First-principles data

Crystal; Symmetry; Functional; Volume [Å³ per atom]; lab value
KBaAs; P63/mmc; PET-OMat-S (machine-learned potential); 34.4; -
Au2ZnAsS4; I-42m, #121; HSE06; 22.0; -
Ti2TaMo3; P2/m; PBEsol; 15.7; -
hafnium germanate; I41/amd, #141; PBEsol; 11.6; HfGeO4 (I41/a): volume 10.34 Å³/atom (diffraction)
Zr3Zn2Sn; P4/mmm, #123; PET-OMAD-S (machine-learned potential); 19.0; -
AlB2-type zirconium diboride; P6/mmm, #191; BEEF-vdW; 10.3; volume 10.18 Å³/atom (diffraction)
La2Co4Si3Ge; Amm2, #38; r2SCAN; 16.3; -
lead dioxide; C2/m, #12; PBEsol; 14.8; PbO2 (P42/mnm): volume 13.88 Å³/atom (diffraction)